Computed values

[PET-OMat-S (machine-learned potential)] Li3SbNi2O6 [C2/c], +0.75% biaxial strain in the (100) plane: volume = 10 Å³ per atom; vs measured: unstrained Li3SbNi2O6 (C2/m): volume 9.40 Å³/atom (298 K, diffraction)
[optB88-vdW] Pb3S2Se [Immm], +0.75% uniaxial strain along [100]: volume = 29 Å³ per atom
[DFT (r2SCAN)] Al3NP2 [P3m1], -1.5% biaxial strain in the (0001) plane: volume = 16 Å³ per atom
[DFT (PBEsol)] antifluorite K2Te: volume = 44 Å³ per atom; vs measured: volume 46.50 Å³/atom (diffraction)
[DFT (PBE)] Sr2TiMnO6 [No. 123]: volume = 12 Å³ per atom
[DFT (PBE)] W3Pt [No. 10]: volume = 16 Å³ per atom
[PBE+D3(BJ)] Cd6S5Se [No. 156]: volume = 26 Å³ per atom
[DFT (LDA)] Zr4CN2 [No. 139], +3% strain applied along the [110] axis: volume = 14 Å³ per atom
[rev-vdW-DF2] MoReSn2Se8 [P3m1]: volume = 23 Å³ per atom
[PET-MAD-S 1.6 (machine-learned potential)] WMoGeSi3 [Pm], +1% biaxial strain in the (001) plane: volume = 14 Å³ per atom
[GFN1-xTB (tight binding)] Ge7Si5 [Cm]: volume = 23 Å³ per atom
[DFT (PBE)] Nb3Mo3Al2 [No. 155]: volume = 17 Å³ per atom
[SevenNet-0 (machine-learned potential)] BaAlGaO3F2 [No. 190]: volume = 14 Å³ per atom
[DFT (PBE)] L10 FePt [No. 123], -0.8% isotropic strain within the (001) plane: volume = 14 Å³ per atom; vs measured: unstrained FePt (P4/mmm): volume 13.70 Å³/atom (diffraction)
[DFT (PBEsol)] ordered Mg0.6Zn0.4O [No. 12], -3% strain applied along the [001] axis: volume = 9 Å³ per atom
[DFT (r2SCAN)] SnO2 [P3221]: volume = 17 Å³ per atom; vs measured: SnO2 (P42/mnm): volume 11.92 Å³/atom (diffraction)
[DFT (r2SCAN)] ordered HgS0.8Te0.2 [No. 119], +1% isotropic strain within the (100) plane: volume = 28 Å³ per atom
[DFT (r2SCAN)] famatinite (Cu3SbS4), -3% isotropic strain within the (100) plane: volume = 19 Å³ per atom; vs measured: unstrained Cu3SbS4 (I-42m): volume 19.55 Å³/atom (diffraction)
[DFT (PBEsol)] ZrSiC2 [No. 186]: volume = 13 Å³ per atom
[DFT (r2SCAN)] RuNi [R-3m], +2% biaxial strain in the (0001) plane: volume = 13 Å³ per atom
[MACE-MPA-0 (machine-learned potential)] Ta3Ge2Si4 [Fmm2]: volume = 15 Å³ per atom
[WC] KMgAs [P4/nmm]: volume = 26 Å³ per atom
[PET-MAD-S 1.6 (machine-learned potential)] Zr2Pb4C3Ge3 [No. 156] (remark: doubtful: it relaxed to a cell whose proportions differ from the given one's by over 8%): volume = 23 Å³ per atom
[MACE-MPA-0 (machine-learned potential)] InAl5N5Sb [P3m1], -2% biaxial strain in the (0001) plane: volume = 13 Å³ per atom
[DFT (PBE)] Ga4PSb3 [Pmm2]: volume = 27 Å³ per atom
[rev-vdW-DF2] NbReS2Se2 [No. 187]: volume = 19 Å³ per atom
[MEAM (force field)] CoFeNi2 [No. 47] (remark: not the ground state): volume = 11 Å³ per atom
[AM05] antiperovskite Mn3ZnC, ferromagnetic: volume = 11 Å³ per atom
[PET-OMat-S (machine-learned potential)] SnSi6C7 [No. 160], -3% strain applied along the [1-100] axis: volume = 11 Å³ per atom
[BLYP] CaBi2 [No. 63]: volume = 34 Å³ per atom; vs measured: volume 30.82 Å³/atom (diffraction)
[DFT (LDA)] Rb2Ca2AsSb [No. 99], +1.5% isotropic strain within the (001) plane: volume = 36 Å³ per atom
[DFT (LDA)] TaW3S2Se6 [No. 6], -1.5% strain applied along the [001] axis: volume = 19 Å³ per atom